{"formula": "3R-MoS2", "sg": "R3m", "case": "at 1 GPa", "xc": "PBE+D3(BJ)", "remark": "without LO-TO splitting", "highest phonon wavenumber at q = 0 (without LO–TO splitting) [1/cm]": 465, "observed": "MoS2 (P63/mmc) at ambient pressure: highest zone-centre phonon = 470 cm⁻¹ (300 K, infrared reflectivity)"}
{"formula": "Al5P4As", "sg": "Imm2, No. 44", "case": "-3% uniaxial strain along [100], other dimensions held", "xc": "PBEsol", "remark": "without LO-TO splitting", "highest phonon wavenumber at q = 0 (without LO–TO splitting) [1/cm]": 457}
{"formula": "WAu", "sg": "Pm-3m", "xc": "EAM (force field)", "remark": "without LO-TO splitting", "highest phonon wavenumber at q = 0 (without LO–TO splitting) [1/cm]": 140}
{"formula": "1T-VS2", "case": "on the lattice of TiS2", "xc": "r²SCAN+rVV10", "remark": "without LO-TO splitting", "highest phonon wavenumber at q = 0 (without LO–TO splitting) [1/cm]": 342, "observed": "unstrained VS2 (P-3m1): highest zone-centre phonon = 390 cm⁻¹ (powder, 5 K, far-infrared absorption in a CsI pellet)"}
{"formula": "Mg4GeSiO8", "sg": "F-43m", "case": "on the lattice of Mg4SnSiO8", "xc": "PBEsol", "remark": "without LO-TO splitting", "highest phonon wavenumber at q = 0 (without LO–TO splitting) [1/cm]": 725}
{"formula": "KSrCO3F", "sg": "P-6m2", "case": "+0.75% uniaxial strain along [0001]", "xc": "PBEsol", "remark": "without LO-TO splitting", "highest phonon wavenumber at q = 0 (without LO–TO splitting) [1/cm]": 1430}
{"formula": "Pb4SnTe5", "sg": "C2/m, No. 12", "xc": "GFN1-xTB (tight binding)", "remark": "without LO-TO splitting", "highest phonon wavenumber at q = 0 (without LO–TO splitting) [1/cm]": 177}
{"formula": "Mg2TiGeO6", "sg": "R3", "xc": "PBEsol", "remark": "without LO-TO splitting", "highest phonon wavenumber at q = 0 (without LO–TO splitting) [1/cm]": 694}
{"formula": "AlNi", "sg": "R-3m, No. 166", "xc": "SevenNet-0 (machine-learned potential)", "remark": "without LO-TO splitting", "highest phonon wavenumber at q = 0 (without LO–TO splitting) [1/cm]": 349}
{"formula": "SnIn2S2Te2", "sg": "I-4m2, No. 119", "xc": "PET-MAD-S 1.6 (machine-learned potential)", "remark": "without LO-TO splitting", "highest phonon wavenumber at q = 0 (without LO–TO splitting) [1/cm]": 270}
{"formula": "MgZn", "sg": "P-6m2, No. 187", "case": "+1.5% biaxial strain in the (0001) plane, other dimensions held", "xc": "PBEsol", "remark": "without LO-TO splitting", "highest phonon wavenumber at q = 0 (without LO–TO splitting) [1/cm]": 284}
{"formula": "NbS2", "case": "sheet", "xc": "PBE", "remark": "without LO-TO splitting", "highest phonon wavenumber at q = 0 (without LO–TO splitting) [1/cm]": 376}